When cubic Cu₂NiSn in #225 is calculated with r2SCANh, the ΔHf is 0.06 eV/atom. Experimentally, Cu2NiSn (alloy, Fm-3m) has a formation enthalpy of -56.39 kJ/mol, or -0.1461 eV/atom (298 K, tin solution drop calorimetry).
We ran optB88-vdW on monoclinic Ba₂V₄Te₃O₁₈ in #15 and found that its ΔHf is -2.31 eV/atom.
When CuAl2-type FeGe₂ is calculated with BLYP, the spin magnetic moment μS on the iron atom is 1.68 μB. Measurements on FeGe2 (I4/mcm) find an ordered moment of 1.2 μB (for Fe).
When 2H-MoSe₂ (on the r2SCAN+rVV10 structure) is calculated with DD-r2SCANH with spin-orbit coupling, the calculated bandgap energy is 1.34 eV. Experimentally, it has a band gap of 1.09 eV.
We ran revTPSS on La3CuGeSe7 in P63 and found that its average volume per atom is 25.5 Å^3/atom. In experiments on La3CuGeSe7 (P63), the volume is 25.46 Å³/atom (diffraction).
We ran LAK on monoclinic LaPO₄ and found that its calculated direct gap Eg^dir is 5.52 eV. Measurements on it find a band gap of 8.7 eV.
When Ta4AlC3 in P63/mmc is calculated with r2SCAN-L, the lattice constant a is 3.095 Å and the c-axis length is 24.684 Å. In experiments on Ta4AlC3 (P63/mmc), a = 3.1, c = 24.1 Å (α).
We ran revPBE on B1 PbSe and found that its calculated direct gap Eg^dir is 0.57 eV. Experiment gives it a smallest direct gap of 0.29 eV (rocksalt, 300 K, direct).
When inverse spinel NiFe₂O₄ in #74 is calculated with PBE0, the top Γ-point phonon frequency ν_max with the long-range dipole-dipole (LO-TO) correction is 718 cm⁻¹.
We ran revTPSS on polydymite (Ni₃S₄) and found that its total magnetic moment per atom is 0.00 μB per atom.
When CsCl-type LaAg in Pm-3m is calculated with revPBE+D3, the C33 is 63.7 GPa, the C44 is 27.3 GPa and the C66 is 27.3 GPa. Measurements on it find a C44 of 20.9 GPa (270 K, elastic constant measurement).
We ran vdW-DF3-opt2 on berndtite (SnS₂) in #164 and found that its ΔHf is -0.44 eV/atom. Experiment gives SnS2 (P-3m1) a formation enthalpy of -153.6 kJ/mol (hexagonal, 298.15 K).
When kagome-staircase Ni₃V₂O₈ is calculated with LDA, the bulk modulus is 166 GPa. As measured, it has a bulk modulus of 139 GPa (kagome staircase, orthorhombic, 298 K, third-order Birch-Murnaghan fit, hydrostatic data up to 7.6 GPa, synchrotron powder XRD).
We ran PBE+D3 on GdScS3 in Pnma and found that its lattice constant a is 7.023 Å, its b lattice parameter is 9.388 Å and its c-axis length is 6.313 Å. In the lab, it shows a = 7.036, b = 9.457, c = 6.383 Å (diffraction, on the paper's own axes).
We ran BLYP on half-Heusler ErPdSb and found that its shear modulus of a randomly oriented polycrystal is 36.6 GPa, its polycrystalline elastic modulus E is 95.1 GPa, its orientation-averaged Poisson's ratio is 0.298, its C11 is 119 GPa, its C12 is 58.5 GPa and its C13 is 58.5 GPa. In experiments on it, the Young's modulus is 123 GPa (half-Heusler, polycrystal, spark plasma sintered, PEM).
We ran PBE0 on CaF2 in Fm-3m and found that its calculated direct gap Eg^dir is 10.39 eV. In experiments on it, the smallest direct gap is 11.7 eV (fluorite, single crystal, Γ15-Γ1 interband transition, above exciton peak, reflection spectra).